First-principles data

formula	symmetry	case	theory	remark	result	expt.
europium iron oxide (Eu₃Fe₅O₁₂)	Ia-3d	-	r²SCAN+rVV10	-	site-resolved spin magnetic moment of Eu 6.01 μB; site-resolved spin magnetic moment of Fe 3.78 μB	-
L21 Pd₂ZrSn	-	-	PET-OMat (a learned potential that was trained on PBE), at its own relaxed structure and not DFT's	-	ΔH_f -0.73 eV atom⁻¹	-
neodymium telluride (NdTe₂)	P4/nmm	-	r²SCAN+rVV10	-	volume 30.6 Å³ per atom	volume 29.30 Å³/atom (diffraction)
zinc molybdenum oxide (Zn₂Mo₃O₈)	P6₃mc	-	BLYP	-	ΔH_f -1.90 eV atom⁻¹	-
hexagonal WC	P-6m2	-	r²SCAN+rVV10	-	elastic stiffness c33 1010 GPa; elastic stiffness c44 322 GPa; elastic stiffness c66 250 GPa	C33 972 GPa (single crystal), C44 328 GPa (single crystal)
brucite (Mg(OH)₂)	-	-	SCAN, Reuss's bound, as under hydrostatic pressure	-	B_0 50 GPa	bulk modulus 39.6 GPa (brucite (CdI2-type, trigonal), 300 K, synchrotron powder X-ray diffraction under pressure)
bixbyite In2O3	Ia-3	-	PBEsol, at 300 K with vibrations, on the crystal relaxed again in that	-	volume 13.2 Å³ per atom	volume 12.94 Å³/atom (diffraction)
B₄C	Cm	-	revTPSS	-	longitudinal velocity of sound 14.1 km/s; S-wave velocity V_S 8.79 km/s; θ_D 1487 K	B4C (R-3m): longitudinal speed of sound 13.7 km/s (ceramic), transverse speed of sound 8900 m/s (300 K), Debye temperature 1480 K (polycrystal, from elastic constants, ultrasonic pulse-echo overlap)
D03 Fe₃Al	-	-	r2SCAN	-	volume 12.1 Å³ per atom	-
indium telluride (In₄Te₃)	Pnnm	-	r²SCAN+D3	-	length of lattice vector a 12.846 Å; lattice constant b 15.754 Å; lattice constant c 4.452 Å	a = 12.749 Å (single crystal, single-crystal X-ray diffraction, on the paper's own axes)
demicheleite-(I) (BiSI)	-	-	PBEsol	-	volume 30.0 Å³ per atom	volume 29.62 Å³/atom (diffraction)
yttrium gallium oxide (Y₃Ga₅O₁₂)	Ia-3d	-	r²SCANh	-	ΔH_f -2.85 eV atom⁻¹	-
rock-salt ThC	Fm-3m	-	r2SCAN	-	length of lattice vector a 5.366 Å	a = 5.34 Å (fcc)
indium phosphide (InP)	-	-	B3LYP	-	elastic stiffness c33 91.8 GPa; elastic stiffness c44 46.1 GPa; elastic stiffness c66 46.1 GPa	C44 46 GPa (cubic ZnS structure)
sulvanite Cu₃VS₄	-	-	r2SCAN	-	volume 19.5 Å³ per atom	volume 19.59 Å³/atom (diffraction)
intermetallic ErPt₂	Fd-3m	-	PBE	-	volume 18.7 Å³ per atom	volume 18.11 Å³/atom (diffraction)
CsCl-type RuAl	-	-	HSE06+D3	-	B_0 248 GPa	bulk modulus 208 GPa
platinum telluride (PtTe)	R-3m	-	r²SCAN+D3	-	ΔH_f -0.37 eV atom⁻¹	-
thorium selenide (Th₂Se₅)	Pbcn	-	r²SCANh	-	calculated energy gap 1.56 eV	-
NbCo3	P63mc	-	PBE	-	volume 12.4 Å³ per atom	-
2-MnP₄	P-1	-	PBE	-	volume 14.7 Å³ per atom	volume 14.61 Å³/atom (diffraction)
wurtz-stannite Cu₂CdSiS₄	-	-	r2SCAN	-	length of lattice vector a 7.617 Å; lattice constant b 6.441 Å; lattice constant c 6.241 Å	a = 7.609, b = 6.481, c = 6.249 Å (single crystal, 296 K, single-crystal XRD, on the paper's own axes)
potassium tantalum oxide (KTaO₃)	Pm-3m	-	MS2	without LO-TO splitting	highest Γ-point phonon frequency 530 cm⁻¹	highest zone-centre phonon 838 cm⁻¹ (cubic perovskite, 232 K, infrared reflectance)
zirconium oxide (ZrO₂)	P4₂/nmc	-	r2SCAN	-	high-frequency dielectric constant 5.06	electronic permittivity 4.9 (tetragonal, average over directions)
intermetallic Cr₃Ir	Pm-3n	-	LDA	-	length of lattice vector a 4.557 Å	a = 4.668 Å (A15)
Mn₇SiO₁₂	I4₁/acd	-	r²SCAN+rVV10	-	B_0 194 GPa	-
hafnium silicide (Hf₃Si₂)	P4/mbm	-	r²SCANh	-	ΔH_f -0.87 eV atom⁻¹	-
Co3S4	Fd-3m	-	HSEsol	in its own antiferromagnetic order	magnetic moment per atom 0.00 μ_B/atom	-
Laves phase CsBi₂	Fd-3m	-	PBE0	-	ΔH_f -0.27 eV atom⁻¹	-
Ag₅SbS₄	Cmc2₁	geometry optimized with r2SCAN	HSE06 with spin-orbit coupling	-	calculated minimum vertical gap between the valence and conduction bands 1.54 eV	band gap 1.6 eV (stephanite)
rutile MnF₂	P4₂/mnm	-	rev-vdW-DF2	-	longitudinal velocity of sound 5.67 km/s; S-wave velocity V_S 2.62 km/s; θ_D 361 K	longitudinal speed of sound 5.742 km/s (rutile, 293 K, Hill average of single-crystal constants, pulse ultrasonic), transverse speed of sound 2.802 km/s (rutile, 298 K, isotropic Hill average from single-crystal elastic constants, ultrasonic pulse), Debye temperature 367 K (rutile type, derived from elastic constants)
HfRh3	Pm-3m	-	vdW-DF-cx	-	longitudinal velocity of sound 5.53 km/s; S-wave velocity V_S 3.06 km/s; θ_D 410 K	Debye temperature 400 K (calorimetric, annealed 3 h at 1700 C)